Computed values

r²SCAN run on A15 Ta₃Sn finished: volume per atom = 18.5 Å^3/atom [observed: volume 18.36 Å³/atom (diffraction)]
r²SCAN run on Y2Pt3Cu [R-3m] finished: volume per atom = 18.1 Å^3/atom
r²SCAN run on Li₁₂Ca₂La₂Te₃ [P4/nmm, No. 129] finished: volume per atom = 26.2 Å^3/atom
r2SCAN0 run on Lu₄Be₃O₉ [P2₁/c, No. 14] finished: volume per atom = 11.9 Å^3/atom
r2SCAN+rVV10 run on K₈Pr₆Se₃S₁₂ [P2, No. 3] finished: volume per atom = 28.3 Å^3/atom
r²SCAN run on CaGdTiTaO₇ [Imma, No. 74] finished: volume per atom = 12.4 Å^3/atom
HSE run on NaTl₂AgMo₉Se₁₁ [P1̄, No. 2] finished: volume per atom = 22.5 Å^3/atom
r2SCAN+rVV10 run on TlRuI₃ [Pnma, No. 62] finished: volume per atom = 31.2 Å^3/atom
HSE06+D3 run on C₇H₁₂ [P1̄, No. 2] finished: volume per atom = 7.8 Å^3/atom
HSE run on Pb₂Al₂O₅ [Pbcn, No. 60] finished: volume per atom = 15.9 Å^3/atom
r²SCAN run on CaRe₄BeB₃ [P2, No. 3] finished: volume per atom = 13.1 Å^3/atom
r²SCAN run on tetrairon mononitride [I4/mmm, No. 139] finished: volume per atom = 10.7 Å^3/atom [observed: Fe4N (P-43m): volume 10.89 Å³/atom (diffraction)]